Simulation summary

r²SCAN+rVV10 gives sodium cyanide (No. 44) a conduction-band density of states effective mass of 2.18 mₑ, a minimum directional electron effective mass of 0.74 mₑ, an electron effective mass in the heaviest direction of 3.27 mₑ, an energy separation to the next conduction band at the CBM of 0.79 eV, a hole DOS mass of 15.55 mₑ and a hole effective mass in the lightest direction of 1.74 mₑ.

r²SCAN+rVV10 gives Tl2PdSiS4 (No. 140) a conduction-band density of states effective mass of 1.18 mₑ, a minimum directional electron effective mass of 0.152 mₑ, an electron effective mass in the heaviest direction of 0.982 mₑ, an energy separation to the next conduction band at the CBM of 0.37 eV, a hole DOS mass of 0.596 mₑ and a hole effective mass in the lightest direction of 0.431 mₑ.

r²SCAN predicts that Sr2SiP4 (No. 122) has a conduction-band density of states effective mass of 2.581 mₑ, a minimum directional electron effective mass of 0.59 mₑ, an electron effective mass in the heaviest direction of 1.18 mₑ, an energy separation to the next conduction band at the CBM of 0.89 eV, a hole DOS mass of 3.631 mₑ and a hole effective mass in the lightest direction of 1.175 mₑ.

r²SCAN+rVV10 gives yellow-phase CsSnI3 (Pnma) a conduction-band density of states effective mass of 1.95 mₑ, a minimum directional electron effective mass of 0.24 mₑ, an electron effective mass in the heaviest direction of 20.3 mₑ, an energy separation to the next conduction band at the CBM of 0.01 eV, a hole DOS mass of 1.73 mₑ and a hole effective mass in the lightest direction of 0.97 mₑ.

r²SCAN predicts that magnesium metagermanate (No. 155) has a conduction-band density of states effective mass of 0.33 mₑ, a minimum directional electron effective mass of 0.34 mₑ, an electron effective mass in the heaviest direction of 0.35 mₑ, an energy separation to the next conduction band at the CBM of 3.91 eV, a hole DOS mass of 18.51 mₑ and a hole effective mass in the lightest direction of 4.03 mₑ.

Experimentally, SnSe (Pnma) has a hole mass of 0.35 m_e (photoemission). r²SCAN predicts that tin monoselenide (No. 11) has a conduction-band density of states effective mass of 0.21 mₑ, a minimum directional electron effective mass of 0.13 mₑ, an electron effective mass in the heaviest direction of 0.15 mₑ, an energy separation to the next conduction band at the CBM of 0.59 eV, a hole DOS mass of 0.44 mₑ and a hole effective mass in the lightest direction of 0.07 mₑ.

r²SCAN predicts that Na3La3Sn2S8 (No. 160) has a conduction-band density of states effective mass of 0.48 mₑ, a minimum directional electron effective mass of 0.43 mₑ, an electron effective mass in the heaviest direction of 0.57 mₑ, an energy separation to the next conduction band at the CBM of 0.15 eV, a hole DOS mass of 0.26 mₑ and a hole effective mass in the lightest direction of 0.26 mₑ.

r²SCAN gives BaInSbO (No. 31) a conduction-band density of states effective mass of 0.48 mₑ, a minimum directional electron effective mass of 0.13 mₑ, an electron effective mass in the heaviest direction of 1.60 mₑ, an energy separation to the next conduction band at the CBM of 0.19 eV, a hole DOS mass of 1.44 mₑ and a hole effective mass in the lightest direction of 0.13 mₑ.

r²SCAN+rVV10 gives tellurium trioxide (No. 167) a conduction-band density of states effective mass of 0.51 mₑ, a minimum directional electron effective mass of 0.44 mₑ, an electron effective mass in the heaviest direction of 0.58 mₑ, a hole DOS mass of 10.18 mₑ, a hole effective mass in the lightest direction of 2.73 mₑ and an effective hole mass m_h* along the direction of largest mass of 3.57 mₑ.

r²SCAN+rVV10 gives ZIS (No. 11) a conduction-band density of states effective mass of 0.20 mₑ, a minimum directional electron effective mass of 0.19 mₑ, an electron effective mass in the heaviest direction of 0.22 mₑ, an energy separation to the next conduction band at the CBM of 0.56 eV, a hole DOS mass of 2.63 mₑ and a hole effective mass in the lightest direction of 0.39 mₑ.

r²SCAN+rVV10 gives CuSi2AsP2 (Cc) a conduction-band density of states effective mass of 1.03 mₑ, a minimum directional electron effective mass of 0.34 mₑ, an electron effective mass in the heaviest direction of 0.46 mₑ, an energy separation to the next conduction band at the CBM of 0.37 eV, a hole DOS mass of 0.73 mₑ and a hole effective mass in the lightest direction of 0.15 mₑ.

r²SCAN+rVV10 predicts that chalcopyrite-type copper iron selenide has a conduction-band density of states effective mass of 2.16 mₑ, a minimum directional electron effective mass of 1.71 mₑ, an electron effective mass in the heaviest direction of 1.92 mₑ, an energy separation to the next conduction band at the CBM of 0.17 eV, a hole DOS mass of 1.30 mₑ and a hole effective mass in the lightest direction of 0.64 mₑ.

r²SCAN gives InGaSeS (No. 186) a conduction-band density of states effective mass of 0.15 mₑ, a minimum directional electron effective mass of 0.15 mₑ, an electron effective mass in the heaviest direction of 0.17 mₑ, an energy separation to the next conduction band at the CBM of 0.90 eV, a hole DOS mass of 0.82 mₑ and a hole effective mass in the lightest direction of 0.15 mₑ.

r²SCAN gives CaLa2O3Te (C2/m) a conduction-band density of states effective mass of 3.08 mₑ, a minimum directional electron effective mass of 1.15 mₑ, an electron effective mass in the heaviest direction of 4.15 mₑ, an energy separation to the next conduction band at the CBM of 0.60 eV, a hole DOS mass of 2.06 mₑ and a hole effective mass in the lightest direction of 0.20 mₑ.

r²SCAN gives BeZrN2 (P3m1) a conduction-band density of states effective mass of 3.43 mₑ, a minimum directional electron effective mass of 0.53 mₑ, an electron effective mass in the heaviest direction of 10.93 mₑ, an energy separation to the next conduction band at the CBM of 3.85 eV, a hole DOS mass of 1.18 mₑ and a hole effective mass in the lightest direction of 0.44 mₑ.

r²SCAN+D4 gives AlSiTe3 (No. 162) a conduction-band density of states effective mass of 1.19 mₑ, a closest approach in energy of the next band to the lowest conduction band in the vicinity of the CBM of 0.00 eV, a minimum directional electron effective mass of 0.38 mₑ, an electron effective mass in the heaviest direction of 0.64 mₑ, an energy separation to the next conduction band at the CBM of 0.19 eV and a hole DOS mass of 2.60 mₑ.